First-principles data

## epsilon-Bi$_2$O$_3$ (Pccn)
SevenNet-0+D3(BJ) (machine-learned potential) results
volume: 17.2 Å³/atom
expt.: volume = 17.62 Å³/atom (293 K, diffraction)

## Al$_5$Ni$_3$IrRu (P1)
PET-OMat-S (machine-learned potential) results
volume: 13.8 Å³/atom

## 4H-ZnSe (P63mc), started as P63mc (form 2)
r²SCAN results
volume: 22.7 Å³/atom
expt.: ZnSe (F-43m): volume = 22.55 Å³/atom (diffraction)

## BiLiRb$_2$F$_6$ (Fm$\bar{3}$m)
rVV10 results
volume: 16.4 Å³/atom

## LaC$_2$ (C2/c)
r²SCAN results
volume: 17.3 Å³/atom
expt.: LaC2 (I4/mmm): volume = 16.95 Å³/atom (diffraction)

## Cu$_2$AgScF$_8$ (I$\bar{4}$), (001) in-plane biaxial strain of +2.4%
MACE-MPA-0 (machine-learned potential) results
volume: 13.1 Å³/atom

## cubic perovskite MoBaO$_3$
PBEsol results
volume: 13.0 Å³/atom

## Cd$_{10}$Au$_3$AgMg$_2$ (Cm)
HSE06 results
volume: 20.6 Å³/atom

## Al$_3$InN$_4$ (Pm)
MACE-MPA-0+D3(BJ) (machine-learned potential) results
volume: 11.6 Å³/atom

## InTlSe (C2/m), (001) in-plane biaxial strain of +1.5%
PBEsol results
volume: 28.4 Å³/atom

## Co$_2$TiTa (P4/mmm), uniaxial strain ε = -3% along [001]
r²SCAN results
volume: 13.4 Å³/atom

## B2GaAl2N5 (I-4m2)
r²SCAN results
volume: 8.7 Å³/atom

## Al$_3$PtIr$_2$ (P4/mmm)
SevenNet-l3i5 (machine-learned potential) results
volume: 14.2 Å³/atom

## AlZr$_3$N (Cmcm), uniaxial strain ε = +1.5% along [001]
MACE-MPA-0 (machine-learned potential) results
volume: 17.4 Å³/atom

## anatase TiO$_2$, uniaxial strain ε = -0.5% along [100]
LAK results
volume: 11.7 Å³/atom
expt.: unstrained TiO2 (I41/amd): volume = 11.35 Å³/atom (298 K, diffraction)

## Al$_2$AgBa (R$\bar{3}$m)
MS-PBEl results
volume: 27.3 Å³/atom

## Ti$_3$HfBa$_6$O$_{14}$ (Amm2)
PBEsol results
volume: 14.3 Å³/atom

## TiNbSnS6 (P-31c)
r²SCAN+D3(BJ) results
volume: 21.0 Å³/atom

## Al$_3$Co$_2$Fe$_2$Si (P4/mmm), P4/mmm-ordered, unlike-pair fraction 17%
PBEsol results
volume: 11.1 Å³/atom

## AgCuMgI$_4$ (Ama2)
PET-OMat-S (machine-learned potential) results
volume: 36.4 Å³/atom

## Ni$_9$FeTi$_2$ (P4/mmm)
PBEsol results
volume: 11.1 Å³/atom

## LaCaSe$_2$ (P4/mmm), (001) in-plane biaxial strain of -0.75%
PBEsol results
volume: 26.1 Å³/atom

## CuPt$_5$P (P4/mmm)
PET-MAD-S 1.6 (machine-learned potential) results
volume: 14.8 Å³/atom

## Sc$_2$PSbO$_8$ (Cmmm)
r²SCAN+rVV10 results
volume: 10.6 Å³/atom

## Si$_2$H$_4$O$_2$SSe (Pc), P = 1 GPa
HSE06+D3 results
volume: 13.6 Å³/atom

## TiWCo9Cu (R3m)
EAM (force field) results
volume: 12.1 Å³/atom

## CoPd2Ni9 (I4/mmm), I4/mmm order with 56% unlike pairs
EAM (force field) results
volume: 11.7 Å³/atom

## Mo$_4$Ti (I4/m)
EAM (force field) results
volume: 15.9 Å³/atom

## rocksalt HgTe, P = 2 GPa
r²SCAN results
volume: 27.4 Å³/atom
expt.: HgTe (F-43m) at ambient pressure: volume = 34.01 Å³/atom (diffraction)

## Al$_3$Mn$_4$Ta (P4/mmm)
r²SCAN results
remark: doubtful: the run may have ended in a false, metastable or unconverged electronic or spin state
volume: 13.5 Å³/atom

## AlInAsSb (P2$_1$/m)
r²SCAN results
volume: 24.4 Å³/atom

## Co$_8$WTiTa$_2$ (P$\bar{4}$m2), P = 8 GPa
MACE-MPA-0 (machine-learned potential) results
volume: 12.1 Å³/atom